First-principles data

1. SiS2-type beryllium chloride: r2SCAN+rVV10 atomic volume 21.7 Å^3/atom [measured: volume 22.58 Å³/atom (diffraction)]
2. Mg6ZnBe5Si6O24 in P1: HSE06 calculated direct band gap 6.59 eV
3. PbAs2Te4 in C2/m: r2SCAN+rVV10 ΔH_f -0.10 eV per atom
4. In5SnO6(OH)6 in P1: r2SCAN minimum plasma frequency over polarization directions 2.29 eV, middle principal plasma frequency normalised by the highest 0.88, integrated solar absorptance A_sol of an optically flat surface 69 %, T_vis (daylight, 10 nm thick film) 98 %, Q_LSP (−ε′/ε″) at 633 nm 0.00, reflectivity at 633 nm 1 %